Calculated properties

DFT-PBEsol run on GaAlNAs (Pm) finished: lattice parameter along the a axis = 5.796 Å, cell length b = 3.557 Å, c lattice constant = 6.191 Å, density = 4.831 g/cm3, mean nearest-neighbor separation = 2.061 Å
DFT-PBE run on BaHfO2S (P4/mmm) (remark: doubtful: it includes the strain energy of another functional's geometry) finished: E_f = -2.8 eV per atom
DFT-PBE run on Ruddlesden-Popper Ba2SnO4 (I4/mmm), -1.2% biaxial strain in the (001) plane finished: perpendicular strain ε_⊥ along the (001) normal = 0.879 %
optB88-vdW run on SnWS2Se2 (P3m1) finished: V/N = 23 Å3/atom
DFT (LDA) run on Ge2Si (I4/mmm) finished: computed band gap E_g = 0.0 eV
DFT-PBEsol run on GaAl2B2As5 (Imm2) (remark: doubtful: the gap is so narrow that the bands may be inverted) finished: reciprocal of the direction-averaged inverse hole effective mass = 0.226 mₑ
DFT-PBEsol run on PtNiCu6 (P4/mmm), (001)-plane biaxial strain: +1.5% finished: V/N = 12 Å3/atom
PBE+U run on 2H delafossite copper(I) gallium oxide finished: computed smallest valence-to-conduction band gap at the same k-point = 2.365 eV [expt.: CuGaO2 (Pna21): optical gap = 1.47 eV (at an unstated temperature, by diffuse reflectance, on a powder)]
PET-MAD-S 1.6+D3(BJ) (machine-learned potential) run on Hf3S4Se2 (P-3m1), P-3m1 order with 33% unlike pairs (remark: without LO-TO splitting) finished: highest phonon wavenumber at q = 0 (without LO–TO splitting) = 318 1/cm
MACE-MPA-0 (machine-learned potential) run on GeZnSnO4 (Pmma) finished: V/N = 13 Å3/atom
PBE+U run on PbZnSSe (P3m1) finished: reciprocal of the direction-averaged inverse hole effective mass = 0.533 mₑ
DFT-PBEsol run on MgCdZn4O6 (Cm), [001]–[010] shear strain: +5.4% finished: computed band gap E_g = 0.7 eV
rVV10 run on ScGe2SbTe5 (P3m1), (0001)-plane biaxial strain: -2.4% finished: lattice parameter along the a axis = 4.181 Å, c lattice constant = 17.62 Å, density = 5.913 g/cm3, mean nearest-neighbor separation = 2.937 Å, shortest bond length from Te to its first coordination sphere = 2.903 Å, longest Te bond length in the first coordination shell = 3.152 Å
DFT-PBEsol run on MnNi2Sb (P6_3/mmc) finished: V/N = 14 Å3/atom [expt.: MnNi2Sb (Fm-3m): volume = 13.50 Å³/atom (diffraction)]
HSE06@PBE run on rock-salt zinc monoxide (Fm-3m), [110]–[001] shear strain: +1.5% finished: computed band gap E_g = 2.4 eV [expt.: unstrained ZnO (P63mc): band gap = 3.2 eV (300 K)]
MACE-MPA-0 (machine-learned potential) run on PtNi3GeSi3 (Pm), +2.4% uniaxial deformation along [010] finished: E(ε) − E(0) = 1.656 meV per atom, σ_uniaxial (tensile > 0) = 1.691 GPa
rev-vdW-DF2 run on NbWTe4 (P-6m2), -2% uniaxial deformation along [1-100] finished: ⟨ε_⊥⟩ = 0.593 %
rVV10 run on TaSi4C3Ge2 (P3m1) finished: density = 5.356 g/cm3, mean nearest-neighbor separation = 2.101 Å, lattice parameter along the a axis = 3.062 Å, c lattice constant = 18.12 Å, average distance from the Ta site to its first coordination shell = 2.126 Å
PET-OMat-S (machine-learned potential) run on InAlAsBi (Pmm2) (remark: without LO-TO splitting) finished: highest phonon wavenumber at q = 0 (without LO–TO splitting) = 294 1/cm
DFT-PBEsol run on FeNiB (Ima2), at 16 GPa finished: lattice parameter along the a axis = 4.108 Å, cell length b = 4.915 Å, c lattice constant = 4.893 Å, density = 8.427 g/cm3, mean nearest-neighbor separation = 2.080 Å, shortest bond length from B to its first coordination sphere = 2.054 Å
HSE03 run on niobium monoarsenide (I4_1md), (100)-plane biaxial strain: +3% finished: computed band gap E_g = 0.0 eV [expt.: unstrained NbAs (I41md): band gap = 0 eV (a metal, no gap)]
PET-MAD-S 1.6+D3(BJ) (machine-learned potential) run on zinc-blende CdTe (F-43m), +3% biaxial strain in the (111) plane, other dimensions held finished: softest optical mode frequency at q = 0 (negative if unstable) = 124.3 1/cm
DFT-PBE run on rock-salt indium mononitride (Fm-3m), at the lattice parameters of ZrN finished: Hill shear modulus = 118.5 GPa, polycrystalline Young's modulus (Hill) = 301.7 GPa, C11 = 364.0 GPa, C12 = 150.5 GPa, C44 = 127.0 GPa
RPBE run on InP (P63/mmc) finished: E_f = 0.1 eV per atom [expt.: InP (F-43m): formation enthalpy = -75 kJ/mol (298 K, thermochemical tables)]